cubic Mn3Ga (Fm-3m, #225) by GGA-PBEsol -> unit cell dimension a 5.703 angstrom, theoretical density 8.397 g/cc, average distance from each atom to its closest neighbor 2.470 angstrom, min. Mn–1NN distance 2.470 angstrom, d_max from Mn to its first coordination shell 2.470 angstrom [measured: Mn3Ga (D0_3, Fm-3m): a = 5.91 Å (cubic, out-of-plane parameter, film on V (001)); Mn3Ga (tetragonal, I4/mmm): density 7184 kg/m³ (300 K, from X-ray cell)]
Sb2Ni2Ga2O9 (Pbam, #55) by PBE+U -> unit cell dimension a 8.136 angstrom, cell parameter along the b axis 8.337 angstrom, c 6.007 angstrom
CrTaO4 (I41md, #109) by PBE+U -> unit cell dimension a 6.671 angstrom, c 6.111 angstrom
Au4InBi (R3), -4.5% biaxial strain in the (0001) plane by GGA-PBEsol -> unit cell dimension a 5.311 angstrom, c 14.43 angstrom, theoretical density 15.71 g/cc, average distance from each atom to its closest neighbor 2.821 angstrom, (0001) out-of-plane strain 5.593 %
CdSnO3 (R32, #155), (11-20) in-plane biaxial strain of +1.5% by GGA-PBE -> unit cell dimension a 5.671 angstrom, c 14.80 angstrom, theoretical density 6.853 g/cc, average distance from each atom to its closest neighbor 2.132 angstrom, min. Cd–1NN distance 2.213 angstrom, d_max from Cd to its first coordination shell 2.228 angstrom [measured: unstrained CdSnO3 (perovskite type, Pnma): density 7.615 g/cm³ (X-ray cell volume)]
IrAg (Cmmm) by GGA-PBEsol -> unit cell dimension a 2.726 angstrom, cell parameter along the b axis 4.669 angstrom, c 4.824 angstrom, theoretical density 16.23 g/cc, average distance from each atom to its closest neighbor 2.703 angstrom
ordered GaP0.375As0.625 (P2, #3), under uniaxial strain of -2.25% in the [100] direction by r²SCAN -> unit cell dimension a 7.721 angstrom, cell parameter along the b axis 5.634 angstrom, c 8.788 angstrom, theoretical density 4.955 g/cc, average distance from each atom to its closest neighbor 2.382 angstrom, min. P–1NN distance 2.352 angstrom
ordered Si0.5Ge2.5P4 (Pm, #6), at a pressure of 1.5 GPa by r²SCAN -> unit cell dimension a 9.751 angstrom, cell parameter along the b axis 3.725 angstrom, c 9.802 angstrom, theoretical density 3.411 g/cc, average distance from each atom to its closest neighbor 2.284 angstrom, min. Ge–1NN distance 2.280 angstrom
ordered In0.25Ga0.75Te0.5Se0.5 (P3m1, #156), (0001) in-plane biaxial strain of -3% by PBE+D3(BJ) -> unit cell dimension a 3.873 angstrom, c 16.67 angstrom, theoretical density 5.652 g/cc, average distance from each atom to its closest neighbor 2.564 angstrom, min. Ga–1NN distance 2.449 angstrom, d_max from Ga to its first coordination shell 2.627 angstrom
PbSbAsO6 (P312) by GGA-PBE -> unit cell dimension a 5.186 angstrom, c 5.505 angstrom, theoretical density 6.472 g/cc, average distance from each atom to its closest neighbor 1.977 angstrom
MoAl2 (Fm-3m, #225) by GGA-PBE -> unit cell dimension a 6.088 angstrom, theoretical density 4.414 g/cc, average distance from each atom to its closest neighbor 2.636 angstrom
GeSnSSe (Amm2), at 6 GPa by r²SCAN -> unit cell dimension a 3.905 angstrom, cell parameter along the b axis 3.961 angstrom, c 10.87 angstrom, theoretical density 5.972 g/cc, average distance from each atom to its closest neighbor 2.529 angstrom
Mg2LaNi9 (R-3m, #166), (0001) in-plane biaxial strain of -0.5% by GGA-PBEsol -> unit cell dimension a 4.810 angstrom, c 23.52 angstrom, theoretical density 7.566 g/cc, average distance from each atom to its closest neighbor 2.482 angstrom, min. Ni–1NN distance 2.367 angstrom, d_max from Ni to its first coordination shell 2.447 angstrom [measured: unstrained Mg2LaNi9 (R-3m): a = 4.924, c = 23.875 Å (single crystal, single-crystal X-ray diffraction), density 7.11 g/cm³]
Li2TaNbO6 (R3), at 6 GPa by GGA-PBEsol -> unit cell dimension a 5.054 angstrom, c 13.64 angstrom, theoretical density 6.335 g/cc, average distance from each atom to its closest neighbor 1.914 angstrom, min. Ta–1NN distance 1.902 angstrom, d_max from Ta to its first coordination shell 2.061 angstrom
LuV4Al8 (I4/mmm, #139) by GGA-PBE -> unit cell dimension a 9.047 angstrom, c 5.237 angstrom
GaAlS3 (Cc, #9), (001) in-plane biaxial strain of -1.5% by r²SCAN -> unit cell dimension a 11.09 angstrom, cell parameter along the b axis 6.369 angstrom, c 7.036 angstrom, theoretical density 3.003 g/cc, average distance from each atom to its closest neighbor 2.224 angstrom, min. Al–1NN distance 2.178 angstrom
HfTaTi2Si4 (Pmmm, #47) by GGA-PBEsol -> unit cell dimension a 3.621 angstrom, cell parameter along the b axis 4.436 angstrom, c 7.578 angstrom, theoretical density 7.743 g/cc, average distance from each atom to its closest neighbor 2.607 angstrom
VReS4 (P-6m2, #187), (0001) in-plane biaxial strain of +1.5% by PBE+D3(BJ) -> unit cell dimension a 3.180 angstrom, c 11.38 angstrom, theoretical density 6.090 g/cc, average distance from each atom to its closest neighbor 2.367 angstrom, min. Re–1NN distance 2.390 angstrom, d_max from Re to its first coordination shell 2.390 angstrom
Ag (Fm-3m, #225), at a pressure of 6 GPa by GGA-PBEsol -> unit cell dimension a 3.991 angstrom, theoretical density 11.27 g/cc, average distance from each atom to its closest neighbor 2.822 angstrom, min. Ag–1NN distance 2.822 angstrom, d_max from Ag to its first coordination shell 2.822 angstrom, volume change -4.356 % [measured: Ag (cubic close-packed, Fm-3m) at ambient pressure: density 10.5 g/cm³; Ag (fcc, Fm-3m) at ambient pressure: a = 4.078 Å (293 K)]
delafossite ScCuO2 (R-3m, #166), under uniaxial strain of -1.2% in the [0001] direction by GGA-PBEsol -> unit cell dimension a 3.222 angstrom, c 16.78 angstrom, theoretical density 4.640 g/cc, average distance from each atom to its closest neighbor 1.880 angstrom, min. Sc–1NN distance 2.108 angstrom, d_max from Sc to its first coordination shell 2.108 angstrom [measured: unstrained ScCuO2 (delafossite, R-3m): a = 3.22, c = 17.099 Å]
SnGe3Te4 (Cm), -1% biaxial strain in the (001) plane by r²SCAN -> unit cell dimension a 7.758 angstrom, cell parameter along the b axis 4.216 angstrom, c 14.49 angstrom, theoretical density 6.083 g/cc, average distance from each atom to its closest neighbor 2.843 angstrom, min. Ge–1NN distance 2.815 angstrom
Sn2Si3C4Ge (Cm), +1% biaxial strain in the (001) plane by r²SCAN -> unit cell dimension a 5.986 angstrom, cell parameter along the b axis 3.461 angstrom, c 14.38 angstrom, theoretical density 4.980 g/cc, average distance from each atom to its closest neighbor 2.020 angstrom, (001) out-of-plane strain -0.351 %
Cu2CdTiS4 (I-42m, #121), (110) in-plane biaxial strain of -1.5% by GGA-PBEsol -> unit cell dimension a 5.443 angstrom, c 10.40 angstrom, theoretical density 4.483 g/cc, average distance from each atom to its closest neighbor 2.296 angstrom, min. Cd–1NN distance 2.502 angstrom, d_max from Cd to its first coordination shell 2.502 angstrom
MgCr6Al2GaAs3 (P-6m2), -1% biaxial strain in the (0001) plane by GGA-PBE -> unit cell dimension a 4.952 angstrom, c 8.516 angstrom, theoretical density 6.286 g/cc, average distance from each atom to its closest neighbor 2.540 angstrom, min. Mg–1NN distance 2.849 angstrom, d_max from Mg to its first coordination shell 3.246 angstrom